First-principles data

We ran MACE-MPA-0 (machine-learned potential) on ThCs2Cl6 [No. 225] and found that its volume per atom is 38.8 Å³ per atom. Experimentally, ThCs2Cl6 (P-3m1) has a volume of 33.68 Å³/atom (diffraction).